{"formula": "PdCd3", "sg": "Pm-3m", "xc": "MACE-MPA-0 (machine-learned potential)", "average volume per atom [Å3/atom]": 19.3}
{"formula": "orthorhombic PbMg4Se5", "sg": "Imm2", "case": "on the lattice of PbCd4Se5", "xc": "LDA", "mean nearest-neighbour (NN) spacing [Å]": 2.625, "mean distance between the magnesium site and the 4 closest atoms [Å]": 2.605}
{"formula": "cubic Hf5SiN8", "sg": "F-43m", "xc": "PBE", "average volume per atom [Å3/atom]": 12.5}
{"formula": "monoclinic IrPtNi6Si8", "sg": "Pm", "xc": "PBEsol", "formation energy [eV atom⁻¹]": -0.62}
{"formula": "rhombohedral Na2TaNbO6", "sg": "R-3", "xc": "SevenNet-0 (machine-learned potential)", "remark": "doubtful: the cell is unstable against strain in DFT", "C11 [GPa]": 230.9, "C12 [GPa]": 79.44, "C13 [GPa]": 83.76, "C33 [GPa]": 222.9, "C44 [GPa]": -7.68}
{"formula": "cubic LuYCo4", "sg": "F-43m", "case": "+2% uniaxial strain along [110]", "xc": "PBE", "magnetic moment per atom [μB per atom]": 0.62}
{"formula": "hexagonal NiAuCu2In2", "sg": "P-6m2", "xc": "PBE", "density [g/cm^3]": 10.21, "mean nearest-neighbour (NN) spacing [Å]": 2.607, "lattice parameter a [Å]": 4.556, "lattice constant c [Å]": 5.542, "mean distance between the gold site and the 11 closest atoms [Å]": 2.870}
{"formula": "tetragonal Sr2BiAsO6", "sg": "I4/m", "xc": "MACE-MPA-0+D3(BJ) (machine-learned potential)", "remark": "without LO-TO splitting", "ω_max(Γ) [1/cm]": 701}
{"formula": "Co4NiSi10", "sg": "C2/m", "case": "-3.6% uniaxial strain along [010]", "xc": "r2SCAN", "average volume per atom [Å3/atom]": 12.4}
{"formula": "cubic spinel CuRh2O4", "xc": "MACE-MPA-0 (machine-learned potential)", "average volume per atom [Å3/atom]": 11.4, "experiment": "CuRh2O4 (I41/amd): volume = 10.76 Å³/atom (295 K, diffraction)"}
{"formula": "CdIn2GeO6", "sg": "P-6m2", "xc": "r²SCAN+rVV10", "remark": "doubtful: it includes the strain energy of another functional's geometry", "formation energy [eV atom⁻¹]": -1.56}
{"formula": "W3Mo2C5", "sg": "Cm", "case": "-1.5% biaxial strain in the (100) plane", "xc": "PBEsol", "lattice parameter a [Å]": 7.603, "cell parameter along the b axis [Å]": 2.856, "lattice constant c [Å]": 9.692, "density [g/cm^3]": 13.28, "mean nearest-neighbour (NN) spacing [Å]": 2.155, "shortest bond length from Mo to its first coordination sphere [Å]": 2.157}
{"formula": "monoclinic ordered Ge0.1Si0.9", "sg": "Cm", "case": "at 6 GPa", "xc": "SevenNet-l3i5 (machine-learned potential)", "average volume per atom [Å3/atom]": 19.5}
{"formula": "trigonal Cu2ScAlO4", "sg": "P-3m1", "xc": "rigid-ion Morse (force field)", "wavenumber of the lowest-lying optical phonon at the Brillouin zone centre (negative if imaginary) [1/cm]": -61.73}
{"formula": "TlI-type stannous sulfide", "case": "-0.8% uniaxial strain along [001]", "xc": "rev-vdW-DF2", "energy difference ΔE with respect to the unstrained lattice [meV/atom]": 0.340, "uniaxial stress σ (positive in tension) [GPa]": -0.522}
{"formula": "rocksalt tantalum(IV) carbide", "case": "+0.75% uniaxial strain along [111]", "xc": "PBEsol", "lattice parameter a [Å]": 4.448, "density [g/cm^3]": 14.56, "mean nearest-neighbour (NN) spacing [Å]": 2.224, "shortest bond length from C to its first coordination sphere [Å]": 2.224, "longest C bond length in the first coordination shell [Å]": 2.224, "mean transverse normal strain [%]": -0.217, "experiment": "unstrained TaC (cubic, Fm-3m): density = 14.5 g/cm³ (293 K); unstrained TaC (fcc, Fm-3m): a = 4.43 Å (pyrolytic deposit)"}
{"formula": "tetragonal YSc2InN4", "sg": "P4mm", "xc": "PBEsol", "Debye temperature from elastic constants [K]": 645.2}
{"formula": "monoclinic ScGaAl6N8", "sg": "C2/m", "xc": "AM05", "calculated band gap [eV]": 2.53}
{"formula": "AuO2", "sg": "Fmmm", "case": "+3% biaxial strain in the (001) plane", "xc": "LDA", "density of states within about 0.2 eV of the Fermi energy [states/eV per atom]": 0.904, "mean carrier speed at the Fermi energy [10⁵ m/s]": 2.483, "energy difference ΔE with respect to the unstrained lattice [meV/atom]": 16.34, "direction-averaged in-plane stress σip (positive for tension) [GPa]": 5.987}
{"formula": "CuAu-ordered InGaSb2", "sg": "P-4m2", "xc": "LDA", "average volume per atom [Å3/atom]": 31.0}
{"formula": "tetragonal EuPdPtAs2", "sg": "P4/nmm", "case": "+1.5% biaxial strain in the (001) plane", "xc": "PBE", "maximum atom-resolved spin moment [μ_B]": 6.497, "energy difference ΔE with respect to the unstrained lattice [meV/atom]": 2.278, "direction-averaged in-plane stress σip (positive for tension) [GPa]": 1.336}
{"formula": "Cd4SSe2Te", "sg": "P3m1", "xc": "MACE-MPA-0 (machine-learned potential)", "average volume per atom [Å3/atom]": 30.8}
{"formula": "In3Ga2P4As", "sg": "R3m", "case": "+1.5% uniaxial strain along [0001], other dimensions held", "xc": "rev-vdW-DF2", "remark": "doubtful: the gap is so narrow that the bands may be crossed or inverted", "calculated band gap [eV]": 0.05}
{"formula": "ZnGeBr6", "case": "freestanding sheet", "xc": "PBE", "electron affinity (EA) [eV]": 5.52}